Zr2InS3 (P-3m1), -0.8% biaxial strain in the (10-10) plane by PBE → density of states within about 0.2 eV of the Fermi energy 0.472 states/eV per atom, strain energy per atom 0.755 meV/atom, direction-averaged in-plane stress σip (positive for tension) -0.671 GPa
AgHgAsS₃ (Cc) by PBE → computed energy band gap 1.33 eV; vs observed: optical gap 1.9 eV (at an unstated temperature)